First-principles data

Q: What does rigid-ion Morse (force field) give for MgGeO3 (space group R32, No. 155) (remark: without LO-TO splitting)?
A: The highest zone-center phonon frequency is 847 cm⁻¹.
In the lab, MgGeO3 (R-3) shows a highest zone-centre phonon of 722 cm⁻¹ (powder, Raman and infrared spectroscopy).